Task: estimate the HSE06 result for HfV$_{2}$C in Cmmm, #65.
Answer: average DOS within approximately ±0.2 eV of the Fermi level 0.478 states/eV per atom and avg. Fermi velocity v$_{F}$ 4.346 10⁵ m/s

Q: What does r2SCAN+SOC give for TaV$_{3}$Sn$_{4}$ in Amm2, #38 (remark: doubtful: it includes the strain energy of another functional's geometry)?
A: The heat of formation is 0.02 eV atom⁻¹.

Q: What does HSE03 give for In4AlSb3P2 in Cm?
A: The average volume per atom is 29.9 Å³/atom.

Q: What does r2SCAN give for Al$_{2}$BAs$_{3}$ in P3m1, #156 (at 1.5 GPa)?
A: The dilatation ΔV/V is -1.694 %.

In the lab, Cu2HgI4 (I-42m) shows a volume of 32.45 Å³/atom (diffraction).
Q: What does HSE06 give for β-Cu2HgI4 in I-42m?
A: The average volume per atom is 34.4 Å³/atom.

Q: What does r2SCAN give for ordered AlAs$_{0.2}$Sb$_{0.8}$ in R3m, #160 (+1% uniaxial strain along [1-100]) (remark: without LO-TO splitting)?
A: The maximum zone-center phonon frequency (no LO-TO splitting) is 358 cm⁻¹.

Q: What does HSE06 give for NiSn in P63/mmc?
A: The average DOS within approximately ±0.2 eV of the Fermi level is 0.387 states/eV per atom and the avg. Fermi velocity v$_{F}$ is 9.611 10⁵ m/s.

Q: What does PET-OMat-S (machine-learned potential) give for La$_{2}$PtSe in R$\bar{3}$m, #166?
A: The heat of formation is -1.53 eV atom⁻¹.

Experimentally, unstrained Fe3Ge (Pm-3m) has a net moment of 1.65 μB/atom (by magnetisation measurements).
Q: What does r2SCAN give for L12 Fe$_{3}$Ge (+1.6% biaxial strain in the (001) plane, other dimensions held)?
A: The magnetization M is 1.98 μB/atom.

Q: What does r2SCAN+D3(BJ)-ATM give for Hg$_{2}$SbI$_{2}$ in P$\bar{1}$, #2 (remark: doubtful)?
A: The conduction-band effective mass is 0.39 m₀.

Q: What does PBEsol give for Fe2Sb2O7 in C2/m (on the lattice of Fe2As2O7) (remark: doubtful)?
A: The ⟨d$_{NN}$⟩ is 1.901 Å and the average of the 4 shortest interatomic distances from the Sb site is 1.898 Å.

Task: estimate the r2SCAN result for BeLiVO$_{4}$ in I$\bar{4}$, #82 (+1.5% biaxial strain in the (100) plane) (remark: without LO-TO splitting).
Answer: maximum zone-center phonon frequency (no LO-TO splitting) 886 cm⁻¹

Q: What does r2SCAN give for Ca$_{6}$S$_{5}$Se in C2/m, #12 (at 2 GPa)?
A: The average volume per atom is 22.9 Å³/atom.

Q: What does PBEsol give for CaZr$_{2}$Pt$_{3}$ in P4/mmm, #123?
A: The lowest optical phonon frequency at Γ (imaginary shown as negative) is 40.71 cm⁻¹.

Q: What does r2SCAN give for CaAu2In in Fm-3m?
A: The heat of formation is -0.64 eV atom⁻¹.

Q: What does HSE06 give for Al$_{3}$B$_{2}$P$_{3}$Sb$_{2}$ in R3m, #160 (on the lattice of Al3B2P3As2)?
A: The computed band gap E$_{g}$ is 0.00 eV.

Task: estimate the r2SCAN result for LiSnP in P63mc.
Answer: average volume per atom 20.7 Å³/atom

Q: What does WC give for Ga2Al2PSbAs2 in Fmm2?
A: The average volume per atom is 23.6 Å³/atom.

Task: estimate the r2SCAN result for KBrI$_{2}$ in P6$_{3}$/mmc, #194.
Answer: average volume per atom 58.2 Å³/atom

Task: estimate the PBEsol+DMFT result for Pd$_{4}$SnBi in F$\bar{4}$3m, #216 (on the lattice of Ag4SnBi).
Answer: computed band gap E$_{g}$ 0.00 eV

Task: estimate the PET-OMat-S (machine-learned potential) result for NiCu$_{7}$ in Fm$\bar{3}$m, #225.
Answer: bulk modulus B$_{0}$ 152 GPa

Q: What does r2SCAN+rVV10 give for In2PbCl6 in R3 (remark: doubtful: it includes the strain energy of another functional's geometry)?
A: The heat of formation is -1.32 eV atom⁻¹.

Task: estimate the mBJ result for SrPbF4 in R-3m.
Answer: conduction-band effective mass 1.02 m₀

Q: What does rMS-RPBEl give for Al$_{3}$ZnIn$_{2}$ in P4/mmm, #123?
A: The computed band gap E$_{g}$ is 0.00 eV.